First-principles data

When Ba2Mg4Se5S (C2) is calculated with PBEsol, the mean electron effective mass is 0.40 m_e.
When RbBa2TaO5 (Immm) (under biaxial strain of +1.6% in the (010) plane, other dimensions fixed) is calculated with r2SCAN, the lowest optical phonon at the zone centre (negative if imaginary) is -72.19 cm⁻¹, the mean electronic relative permittivity is 3.815 and the long-wavelength refractive index (mean over directions) is 1.953.
When Na2BaSrSb2 (P-4m2) is calculated with LDA, the theoretical smallest direct gap is 1.418 eV.
We ran LDA on Fr4CuBr3 (Cmmm) and found that its theoretical band gap is 2.02 eV.
When palmierite-type barium orthovanadate (-1% biaxial strain parallel to (0001)) is calculated with r²SCAN+SOC, the theoretical smallest direct gap is 4.371 eV. In the lab, unstrained Ba3V2O8 (R-3m) shows a band gap of 3.57 eV (powder, UV-vis diffuse reflectance).
We ran r²SCAN+D3(BJ) on InGa3NAs3 (Pm) (+3% biaxial strain parallel to (010)) and found that its volume is 21.2 Å³/atom.
We ran r2SCAN on SnSi2Ge4C (Pm) and found that its highest zone-centre vibration of the computed cell is 624.0 cm⁻¹ and its energy of mixing from SnSi6C and SnGe6C in the Pm structure is 28.11 meV/atom.
When NiO2F2 (P-1) (uniaxial [010] strain of +2.4%, laterally clamped) is calculated with r²SCAN+rVV10, the energy relative to the unstrained cell is 1.999 meV/atom and the uniaxial stress, positive in tension is 2.446 GPa.
When HgZn3S4 (P-43m) is calculated with HSE06, the volume is 21.3 Å³/atom.
We ran r²SCAN+rVV10 on SnMoS4 (Cm) (under biaxial strain of +4.5% in the (100) plane, other dimensions fixed) and found that its density of states within about 0.2 eV of the Fermi level is 0.283 states/eV per atom, its energy relative to the unstrained cell is 38.29 meV/atom and its mean in-plane stress, positive in tension is 5.689 GPa.
When Cs2MgSnCl6 (Fm-3m) is calculated with PBEsol (remark: without LO-TO splitting), the highest zone-center phonon frequency is 272 cm-1.
We ran Stillinger-Weber (force field) on CdZn4Te5 (Imm2) and found that its shear modulus (Hill average) is 20.50 GPa, its Young's modulus (Hill average) is 54.22 GPa, its Poisson's ratio (Hill average) is 0.322, its longitudinal speed of sound in a polycrystal is 3.699 km/s, its transverse speed of sound in a polycrystal is 1.895 km/s and its elastic Debye temperature is 204.7 K.